With DFT (r2SCAN), we obtain for the (11-20) surface of VWCN [R3m] (9.1 Å film) an electron work function of 4.43 eV.
With DFT (LDA), we obtain for a substitutional tin impurity at the indium site in a sheet of InTe (1 out of 18) an electron work function of 4.26 eV.
With rev-vdW-DF2, we obtain for a sheet of 2H graphite (C) (thickness of 2 layers) an electron work function of 4.45 eV. Experimentally, C (graphene, P63/mmc) has a work function of 4.5 eV (monolayer, UPS).
With DFT (r2SCAN), we obtain for a (0001) film of Cu (about 10 Å thick, with Au for the outermost Cu) an electron work function of 4.88 eV.
Calculations on the (110) surface of MgAg [Pm-3m] (11.4 Å thick) with revPBE yield an electron work function of 3.65 eV.
With DFT (PBEsol), we obtain for the (110) surface of TiCo2Al [P4/mmm] (6.2 Å thick) an electron work function of 4.68 eV.
With DFT (LDA), we obtain for the (110) surface of TiAl [Pmmm] (9.5 Å thick) an electron work function of 4.40 eV.
With DFT (LDA), we obtain for a sheet of ScVTe10 [Amm2] (1 monolayer) (remark: doubtful) an electron work function of 4.77 eV.
Calculations on a sheet of Td-TaIrTe4 (thickness of 2 layers) with PBE+D3(BJ) yield an electron work function of 4.32 eV.
Calculations on the (001) surface of YO [Fm-3m] (14.5 Å thick) with DFT (PBE) yield an electron work function of 3.08 eV.
With DFT (r2SCAN), we obtain for the (11-20) surface of MoGeC2 [P3m1] (4.8 Å thick) an electron work function of 4.66 eV.
Calculations on a sheet of ordered Hf0.5Zr0.5STe [Pm] (thickness of 2 layers) with PBE+D3(BJ) (remark: doubtful) yield an electron work function of 4.68 eV.
Calculations on the (100) surface of NbWO4 [I-4m2] (6.0 Å film) with DFT (PBE) yield an electron work function of 4.15 eV.
Calculations on the (110) surface of rock-salt ScS [Fm-3m] (14.6 Å film) with DFT (PBE) yield an electron work function of 3.10 eV.
Calculations on the (10-10) surface of δ-AuSn (7.6 Å thick) with DFT (PBE) yield an electron work function of 4.14 eV.
Calculations on the (110) surface of LiRh2As [Fm-3m] (6.2 Å film) with DFT (PBEsol) yield an electron work function of 3.89 eV.